First-principles data

Q: What does SCAN give for wurtzite ZnS (space group P63mc) (+0.75% biaxial strain in the (10-10) plane)?
A: The volume is 19.5 Å³/atom.
When unstrained ZnS (P63mc) is measured, the volume is 19.81 Å³/atom (diffraction).

Task: estimate the DFT (PBEsol) result for intermetallic Ni3Cu3Sn2 (space group R3m) (external pressure of 6 GPa).
Answer: volume 12.6 Å³/atom

Q: What does r2SCAN+D3(BJ) give for the rhenium telluride ReTe2 (space group Pnma)?
A: The volume is 25.2 Å³/atom.

Task: estimate the PET-OMat-S+D3(BJ) (machine-learned potential) result for Sn2SSe3 (space group P3m1) (-1% (0001) biaxial strain).
Answer: volume 24.6 Å³/atom

Task: estimate the PET-MAD-S 1.6 (machine-learned potential) result for RuSbS (space group P2_1/c) (ε_[010] = +1.5%, uniaxial).
Answer: volume 18.7 Å³/atom

Task: estimate the PET-OMat-S (machine-learned potential) result for Sn2GeSi7 (space group Imm2).
Answer: volume 23.4 Å³/atom

Task: estimate the DFT (PBE) result for Sc3Co6Ga5 (space group Pmmn).
Answer: volume 14.3 Å³/atom

Q: What does DFT-LDA give for Ga3PAs2 (space group P3m1)?
A: The volume is 21.5 Å³/atom.

Q: What does CHGNet 0.3.0 (machine-learned potential) give for Ca3WO6 (space group R-3) (+2% biaxial strain in the (0001) plane)?
A: The volume is 14.7 Å³/atom.
Experiment gives unstrained Ca3WO6 (P21/c) a volume of 12.91 Å³/atom (diffraction).

Task: estimate the DFT (PBE) result for the zinc tin oxide Zn2SnO4 (space group Pbam) (+0.5% (001) biaxial strain).
Answer: volume 12.2 Å³/atom

Task: estimate the GFN1-xTB (tight binding) result for Ge3Sn (space group P3m1).
Answer: volume 26.3 Å³/atom

Task: estimate the PET-MAD-S 1.6 (machine-learned potential) result for CsAgF3 perovskite (space group I4/mcm) (ε_[110] = +2.25%, uniaxial).
Answer: volume 17.5 Å³/atom
Experiment gives unstrained CsAgF3 (I4/mcm) a volume of 17.94 Å³/atom (diffraction).

Task: estimate the DFT (PBE) result for Mn3AsC (space group Pm-3m) (remark: not the ground state).
Answer: volume 11.0 Å³/atom

Q: What does DFT (PBEsol) give for GaAl2BAs4 (space group Cm) (ε_[100] = +2.4%, uniaxial)?
A: The volume is 20.6 Å³/atom.

Task: estimate the PET-OMAD-S (machine-learned potential) result for B2 RuZr (space group Pm-3m).
Answer: volume 16.8 Å³/atom
In experiments on it, the volume is 17.16 Å³/atom (diffraction).

Q: What does vdW-DF-C09 give for SnPtS3Se (space group P3m1)?
A: The volume is 21.2 Å³/atom.